tetragonal VPd2Cu (P4/mmm, tetragonal) by r2SCAN meta-GGA -> a 2.732 Å, c lattice constant 7.272 Å, crystallographic density Dx 10.01 g/cm^3, average nearest-neighbor distance 2.652 Å, minimum distance between any two atoms 2.650 Å
Ru5Rh2Al7 (P2/m), Zn substituting for Al (site 3 of 4), 1 in 14 by r2SCAN meta-GGA -> a 6.674 Å, lattice parameter b 2.973 Å, c lattice constant 9.434 Å, ⟨dNN⟩ (dopant site, 8-fold coordination) 2.588 Å, volumetric strain based on volume per atom 0.072 %
orthorhombic WMoRuNi (Pmm2, orthorhombic), Ti(Mo) center, substitution level 1/8 by r2SCAN meta-GGA -> a 2.753 Å, lattice parameter b 4.331 Å, c lattice constant 4.671 Å, ⟨dNN⟩ (dopant site, 12-fold coordination) 2.730 Å, volumetric strain based on volume per atom 0.265 %
orthorhombic Ni3Cu2Al5 (Cmmm, orthorhombic) by r2SCAN meta-GGA -> a 4.072 Å, lattice parameter b 20.42 Å, c lattice constant 2.924 Å, crystallographic density Dx 5.983 g/cm^3, average nearest-neighbor distance 2.469 Å, minimum distance between any two atoms 2.451 Å
trigonal ordered Mg0.125Cd0.875S (P3m1, trigonal) by r2SCAN meta-GGA -> a 8.295 Å, c lattice constant 6.736 Å
tetragonal Nb4O5 (P42/nmc, tetragonal) by r2SCAN meta-GGA -> a 6.662 Å, c lattice constant 4.809 Å, crystallographic density Dx 7.027 g/cm^3, average nearest-neighbor distance 2.095 Å, minimum distance between any two atoms 2.082 Å [experiment: a = 6.651, c = 4.814 Å (diffraction)]
tetragonal HfMnAu4 (P4/mmm, tetragonal), Zr(Hf) center, substitution level 1/4 by r2SCAN meta-GGA -> a 3.493 Å, c lattice constant 8.730 Å, ⟨dNN⟩ (dopant site, 10-fold coordination) 2.903 Å, volumetric strain based on volume per atom 0.329 %
orthorhombic BaV2O6 (C222, orthorhombic), Ti(V) center (site 1 of 2), substitution level 1/6 by HSE06 hybrid DFT -> a 8.404 Å, lattice parameter b 12.92 Å, c lattice constant 8.053 Å, ⟨dNN⟩ (dopant site, 4-fold coordination) 1.810 Å, volumetric strain based on volume per atom 1.829 %
W3Mo2S6Se4 (Cm) by r2SCAN+D3(BJ) -> a 12.80 Å, lattice parameter b 3.224 Å, c lattice constant 14.53 Å, crystallographic density Dx 7.298 g/cm^3, average nearest-neighbor distance 2.431 Å, β (conventional cell) 108.3 degrees
SrAuP (P-6m2) by r2SCAN meta-GGA -> a 4.335 Å, c lattice constant 12.80 Å, crystallographic density Dx 7.547 g/cm^3, average nearest-neighbor distance 2.759 Å, minimum distance between any two atoms 2.503 Å
monoclinic Ti3PtSi4 (Pm, monoclinic), W(Ti) center (site 3 of 3), substitution level 1/12 by r2SCAN meta-GGA -> a 4.887 Å, lattice parameter b 3.715 Å, c lattice constant 6.474 Å, ⟨dNN⟩ (dopant site, 7-fold coordination) 2.605 Å, volumetric strain based on volume per atom -0.263 %
monoclinic Ca3YHf2As6 (C2/m, monoclinic) by r2SCAN meta-GGA -> a 6.941 Å, lattice parameter b 12.04 Å, c lattice constant 7.198 Å, crystallographic density Dx 5.926 g/cm^3, average nearest-neighbor distance 2.795 Å, β (conventional cell) 108.9 degrees
tetragonal SrAgCuSi2 (I-4m2, tetragonal), Pt(Ag) center, substitution level 1/5 by r2SCAN meta-GGA -> a 4.286 Å, c lattice constant 10.12 Å, ⟨dNN⟩ (dopant site, 4-fold coordination) 2.413 Å, volumetric strain based on volume per atom -0.930 %
hexagonal MgTi4InN2 (P-6m2, hexagonal) by r2SCAN meta-GGA -> a 3.073 Å, c lattice constant 14.19 Å
tetragonal Cu2ZnSnS4 (P-42c, tetragonal) by r2SCAN meta-GGA -> a 5.414 Å, c lattice constant 10.82 Å
α-HgS, Au(Hg) center, substitution level 1/12 by r2SCAN+D3(BJ) -> a 4.109 Å, c lattice constant 9.536 Å, ⟨dNN⟩ (dopant site, 2-fold coordination) 2.352 Å, volumetric strain based on volume per atom -3.198 %
tetragonal Ga4BAs5 (I-4, tetragonal), Se(As) center (next to 4 Ga), substitution level 1/15 by r2SCAN meta-GGA -> a 8.700 Å, c lattice constant 5.537 Å, ⟨dNN⟩ (dopant site, 4-fold coordination) 2.531 Å, volumetric strain based on volume per atom 1.555 %
tetragonal La2Zr2O5Te2 (I4/mmm, tetragonal) by r2SCAN meta-GGA -> a 4.111 Å, c lattice constant 27.55 Å
Ta2AlC MAX phase, Be(Al) center, Be doping level: 12.5% by r2SCAN meta-GGA -> a 3.072 Å, c lattice constant 13.86 Å, ⟨dNN⟩ (dopant site, 12-fold coordination) 2.936 Å, volumetric strain based on volume per atom -0.688 %
orthorhombic AlBNP (Pmc21, orthorhombic), C(N) center, substitution level 1/8 by r2SCAN meta-GGA -> a 3.203 Å, lattice parameter b 5.778 Å, c lattice constant 5.031 Å, ⟨dNN⟩ (dopant site, 2-fold coordination) 1.609 Å, volumetric strain based on volume per atom 0.550 %
In5Se6 (C2/m), Ga substituting for In (site 2 of 3), 1 in 15 by r2SCAN meta-GGA -> a 6.956 Å, lattice parameter b 12.04 Å, c lattice constant 7.087 Å, ⟨dNN⟩ (dopant site, 6-fold coordination) 2.746 Å, volumetric strain based on volume per atom -1.399 %
ordered Cd0.5Hg0.5Te, (001)-oriented slab, ~12 Å thick, indexed on the ordered crystal's axes by GGA-PBEsol -> a 4.604 Å, lattice parameter b 11.61 Å, average nearest-neighbor distance 2.745 Å, vertical distance between the top and bottom atoms 10.22 Å
orthorhombic ordered Mg2.5Zn0.5Ag (Pbam, orthorhombic), Cd(Zn) center, substitution level 1/4 by r2SCAN meta-GGA -> a 5.883 Å, lattice parameter b 11.23 Å, c lattice constant 4.617 Å, ⟨dNN⟩ (dopant site, 8-fold coordination) 2.894 Å, volumetric strain based on volume per atom 1.128 %
Sc6ZnBi2 (P-62m) by r2SCAN meta-GGA -> a 7.831 Å, c lattice constant 3.975 Å, crystallographic density Dx 5.924 g/cm^3, average nearest-neighbor distance 2.913 Å, minimum distance between any two atoms 2.776 Å
orthorhombic Ca3VN3 (Cmcm, orthorhombic), Ti(V) center, substitution level 1/4 by r2SCAN meta-GGA -> a 8.565 Å, lattice parameter b 10.37 Å, c lattice constant 5.041 Å, ⟨dNN⟩ (dopant site, 3-fold coordination) 1.899 Å, volumetric strain based on volume per atom 1.065 %
6H-SiC, Sn(C) center (site 3 of 3), substitution level 1/24 by r2SCAN meta-GGA -> a 3.111 Å, c lattice constant 15.45 Å, volumetric strain based on volume per atom 4.500 %
tetragonal Cr4Fe5 (I4/mmm, tetragonal), Co(Cr) center, substitution level 1/12 by r2SCAN meta-GGA (remark: doubtful) -> a 8.612 Å, c lattice constant 2.903 Å, ⟨dNN⟩ (dopant site, 14-fold coordination) 2.654 Å, volumetric strain based on volume per atom 4.386 %
tetragonal La2Pt2In (P4/mbm, tetragonal) by r2SCAN meta-GGA -> a 7.950 Å, c lattice constant 3.919 Å
Ti2CoPd (P4/mmm) by r2SCAN meta-GGA -> a 2.905 Å, c lattice constant 6.844 Å
trigonal TaSi2 (P3112, trigonal), Mg(Ta) center, substitution level 1/9 by r2SCAN meta-GGA -> a 4.776 Å, c lattice constant 6.615 Å, ⟨dNN⟩ (dopant site, 10-fold coordination) 2.730 Å, volumetric strain based on volume per atom 0.732 %
orthorhombic Cu2ZnAl2 (Pmmn, orthorhombic) by r2SCAN meta-GGA -> a 4.083 Å, lattice parameter b 4.086 Å, c lattice constant 8.619 Å, crystallographic density Dx 5.691 g/cm^3, average nearest-neighbor distance 2.472 Å, minimum distance between any two atoms 2.460 Å
tetragonal MgHf3Pd4 (P4/mmm, tetragonal) by r2SCAN meta-GGA -> a 4.672 Å, c lattice constant 6.488 Å